Computed values

crystal, space group, functional, cell volume per atom [Å³ per atom], expt.
monoclinic YNbN2I2, P2_1/m, r2SCAN+D4, 25.3, -
orthorhombic Rb2CuTaSe4, Fddd, PBE, 32.7, volume = 31.01 Å³/atom (diffraction)
monoclinic Li2SnF6 (lithium hexafluorostannate), C2/m, PBE, 16.4, -
tetragonal Sr2LaTi2O7, I4mm, r2SCAN, 13.0, -
hexagonal KMnH3, P6_3/mmc, r2SCAN, 14.5, -
rhombohedral MnVBr6, R-3, r2SCAN+U+rVV10, 25.9, -
Heusler Ni2TiGa, Fm-3m, r2SCAN, 12.4, volume = 12.71 Å³/atom (diffraction)
VMnNi6, P4/mmm, r2SCAN+rVV10, 10.9, -
monoclinic Mn2Se2S, C2/m, r2SCAN, 20.3, -
tetragonal PdGeI4, I4/mcm, rev-vdW-DF2, 32.7, -
Bi2O2Se, C2/m, r2SCAN+D4, 21.1, Bi2O2Se (I4/mmm): volume = 18.49 Å³/atom (diffraction)
cubic Cs2FeVF6, Fm-3m, r2SCAN+U, 15.7, -
orthorhombic Pb2TiTcO6, Amm2, r2SCAN+U, 12.6, -
Sc2Te4O11, C2/c, r2SCAN, 13.4, -
rhombohedral CsAu3Sb2, R-3m, r2SCAN, 40.6, -
cubic TlCuF3, Pm-3m, r2SCAN, 13.7, -
orthorhombic NaHg2O2I, Cccm, r2SCAN+rVV10, 21.2, NaHg2O2I (P6222): volume = 21.50 Å³/atom (diffraction)
trigonal Ba3TaVO8, P-3, r2SCAN, 16.0, -
cubic MnHfF6, Fm-3m, r2SCAN+U+rVV10, 17.2, -
Sm2Mg7Sb7, P-3m1, r2SCAN, 27.6, -
monoclinic Mg2Zr3F15, P2/m, r2SCAN, 17.3, -
CsCl-type barium monosulfide, -, r2SCAN, 28.2, BaS (Fm-3m): volume = 32.58 Å³/atom (diffraction)
cubic Zr4C3N, Pm-3m, r2SCAN, 12.8, -
rhombohedral WIr2B3, R32, r2SCAN, 10.7, -